Task: estimate the r²SCAN result for Zr4V3CrGe4 (space group C2/m).
Answer: average volume per atom 16.7 Å^3/atom

Task: estimate the PBEsol+D3 result for Al₂NP (space group #31) (at a pressure of 3 GPa).
Answer: average volume per atom 14.2 Å^3/atom

Task: estimate the PET-OMat-S (machine-learned potential) result for MgCu₂GeSe₄ (space group #121) (uniaxially strained by +1.5% along [001]).
Answer: average volume per atom 23.4 Å^3/atom

Task: estimate the SevenNet-0+D3(BJ) (machine-learned potential) result for In₄TeSe₂S (space group #8).
Answer: average volume per atom 29.8 Å^3/atom

Task: estimate the GGA-PBEsol result for Y₃InO₆ (space group #146).
Answer: average volume per atom 13.9 Å^3/atom

Q: What does revPBE0 give for WMoO₆ (space group #160) (at a pressure of 8 GPa)?
A: The average volume per atom is 13.5 Å^3/atom.

Task: estimate the r²SCAN result for Ba₂GeS₄ (space group #11).
Answer: average volume per atom 28.1 Å^3/atom
In experiments on Ba2GeS4 (Pnma), the volume is 26.92 Å³/atom (diffraction).

Task: estimate the GGA-PBEsol result for AlTaO₄ (space group #13).
Answer: average volume per atom 10.1 Å^3/atom
Experimentally, AlTaO4 (C2/m) has a volume of 11.73 Å³/atom (diffraction).

Q: What does GGA-PBEsol give for MgZnSeTe (space group #160)?
A: The average volume per atom is 27.2 Å^3/atom.

Q: What does SevenNet-0 (machine-learned potential) give for Ir₄Cu₃ (space group #146)?
A: The average volume per atom is 13.6 Å^3/atom.

Q: What does r2SCAN-L give for Ag₂SeS (space group #8)?
A: The average volume per atom is 21.0 Å^3/atom.

Task: estimate the HSE result for Rb₂SnCd₂Te₄ (space group #12).
Answer: average volume per atom 37.1 Å^3/atom

Task: estimate the rMS-RPBEl result for CaPbF₄ (space group #123).
Answer: average volume per atom 16.3 Å^3/atom

Q: What does mBEEF give for ScBiSe₃ (space group #11)?
A: The average volume per atom is 29.0 Å^3/atom.

Task: estimate the rVV10 result for Hf₂SnSe₄Te₂ (space group #12).
Answer: average volume per atom 28.6 Å^3/atom

Q: What does HSE give for Y₂ZnIn (space group #123)?
A: The average volume per atom is 24.7 Å^3/atom.

Task: estimate the GGA-PBEsol result for Zn₂SnSiSb₂P₂ (space group #1).
Answer: average volume per atom 24.3 Å^3/atom

Q: What does GGA-PBEsol give for CoIr₃Sb₄Te₄ (space group #146) (-1.2% isotropic strain within the (0001) plane)?
A: The average volume per atom is 21.0 Å^3/atom.

Q: What does GGA-PBEsol give for α-NaFeO2-type SrHfN₂ (space group #166) (-2% isotropic strain within the (0001) plane)?
A: The average volume per atom is 13.6 Å^3/atom.

Q: What does r²SCAN give for Cs₂Al₂P₂S (space group #12)?
A: The average volume per atom is 28.0 Å^3/atom.

Task: estimate the PET-OMat-S+D3(BJ) (machine-learned potential) result for BeO (space group F-43m) (at 4 GPa).
Answer: average volume per atom 6.8 Å^3/atom
In experiments on BeO (P63mc) at ambient pressure, the volume is 6.90 Å³/atom (diffraction).

Task: estimate the LDA result for Sr₂PdAl₂Ga (space group #187).
Answer: average volume per atom 24.3 Å^3/atom

Q: What does GFN1-xTB (tight binding) give for CuPt-ordered GaAlAs₂ (at a pressure of 2 GPa)?
A: The average volume per atom is 22.1 Å^3/atom.

Q: What does TM give for MgSi₂ (space group #166)?
A: The average volume per atom is 18.6 Å^3/atom.